First-principles data

| formula | symmetry | method | volume per atom [Å³/atom] | experimental value |
|---|---|---|---|---|
| tetragonal sodium lutetium double tungstate | #82 | r²SCAN | 12.3 | - |
| orthorhombic vanadium dichloride | #59 | r²SCAN+U | 22.7 | - |
| trigonal AsCr2O6 | #149 | r²SCAN | 9.4 | - |
| triclinic Li5Mo6O12 | #2 | r²SCAN+U | 10.7 | - |
| rhombohedral AgLuTe2 | #166 | r²SCAN+rVV10 | 28.0 | - |
| cubic cesium zirconium iodide | - | GGA-PBE | 48.2 | - |
| hexagonal GaHfPd | #187 | GGA-PBE | 17.3 | GaHfPd (P-62c): volume = 16.99 Å³/atom (293 K, diffraction) |
| HfTaSe | P4/nmm | r²SCAN+rVV10 | 19.9 | - |
| LiMgAlF6 | P42nm | HSE | 10.1 | - |
| tetragonal thallium gallium sulfide | #140 | r²SCAN+rVV10 | 23.4 | - |
| trigonal In2MgS2 | #164 | r²SCAN+rVV10 | 22.3 | - |
| rhombohedral Ba3O9Tm4 | #146 | HSE | 16.2 | volume = 16.51 Å³/atom (diffraction) |